[rev-vdW-DF2] Ba₄AgGe (C2/c), (001) surface, film thickness 12.3 Å (remark: doubtful: it includes the strain energy of another functional's geometry): surface energy = 0.49 J/m^2
[HISS] KTlCdSnTe4 (I222), (010) surface, 4.2 Å film: calculated bandgap energy = 1.82 eV
[optB86b-vdW] titanium diselenide (Fd3̄m), (001) surface, film thickness 12.6 Å: calculated bandgap energy = 0.00 eV; vs measured: bulk TiSe2 (1T, normal state (1x1x1), P-3m1): band gap = 0.08 eV (300 K, ARPES)
[EV93] Mg₂Zn₃SSe₄ (R3m), (112̄0) surface, film thickness 6.0 Å: ionization potential = 5.51 eV
[r2SCAN] HfTiPdCu (P4mm): formation energy from the elements = -0.39 eV/atom
[r2SCAN] MnCo₂Ge (Fm3̄m), W dopant on a Mn site (W_Mn), 1/8 substitution: near-Fermi-level density of states (DOS, window half-width ≈ 0.4 eV) = 0.280 states/eV per atom, spin polarisation near the Fermi level = 87.15 %, M_tot per cell = 39 Bohr magnetons, largest single-site spin moment (m_max) = 3.346 Bohr magnetons
[r2SCAN] ordered Sr₀.₇₅Ca₀.₂₅Al₂ (P3m1), neutral interstitial N (Nᵢ), 36-atom supercell, elemental reference states: defect formation energy = -0.93 eV
[PBEsol] V₈Cr (I4/mmm), (101) surface, film thickness 11.1 Å: near-Fermi-level density of states (DOS, window half-width ≈ 0.2 eV) = 1.417 states/eV per atom
[PBEsol] Mg₅Zn (R32), neutral antisite Mg on the Zn sublattice (Mg_Zn), zinc-rich, 48 atoms/cell: defect formation energy = 0.01 eV
[HSE06+D3(BJ)] TiSnS₄ (P3m1), neutral antisite S on the Sn sublattice (S_Sn) (site 2 of 2), 36 atoms/cell: calculated largest energy gap near the Fermi level = 1.196 eV, calculated highest occupied to lowest unoccupied eigenvalue gap = 1.196 eV
[MS-B86bl] Ta2WCu, (110) film, about 9 Å thick: work function φ = 4.67 eV
[r²SCAN+D3(BJ)-ATM] B₆C (R3̄m), As dopant on a C site (As_C), 1/8 substitution: near-Fermi-level density of states (DOS, window half-width ≈ 0.4 eV) = 0.145 states/eV per atom
[PBEsol] LuRhSn (P6̄2m): atomic volume = 19.6 Å^3/atom
[rev-vdW-DF2] Ta2TiSi2C5 (P3m1), Ge substituting for C (next to 4 Si), 1 in 15: near-Fermi-level density of states (DOS, window half-width ≈ 0.4 eV) = 0.307 states/eV per atom
[r2SCAN] In5P3Sb2 (C2): average electron effective mass = 0.04 m₀
[HSE06+D3(BJ)] Zr₃S₃Se₂Te (P3m1), Sb dopant on a Zr site (Sb_Zr) (next to 6 S), 1/12 substitution: near-Fermi-level density of states (DOS, window half-width ≈ 0.4 eV) = 0.105 states/eV per atom
[rev-vdW-DF2] ZnAl₃, (110) film, around 8 Å thick, {100} surface in the parent cubic setting, substitutional In on the outermost Al sites: work function φ = 3.96 eV
[r2SCAN] AgHg₂GaS₄ (I4̄2m): average electron effective mass = 0.08 m₀
[r²SCAN+rVV10] NbNi2Al5 (I4/mmm), (100) surface, 5.9 Å film: work function φ = 4.53 eV
[optB86b-vdW+U+SOC] RbCrSe2 (P-3m1): average electron effective mass = 0.42 m₀
[OFR2] YPdZn4 (F-43m), Hf substituting for Y, 1 in 4 (remark: doubtful: it includes the strain energy of another functional's geometry): substitutional energy = 0.97 eV
[HSE12s] V₃W₃Cr₂, (010) film, ~8 Å slab cut parallel to {110} of the tetragonal parent structure, with Mo occupying the outermost V sites: work function φ = 4.91 eV
[r2SCAN] Ga₃BN₃P (P3m1), neutral vacant P site (Va_P), 32-atom supercell, elemental reference states: defect formation energy = 3.73 eV
[PET-OMat-S (machine-learned potential)] FePt₄Pd₄ (I4/mmm): formation energy from the elements = -0.12 eV/atom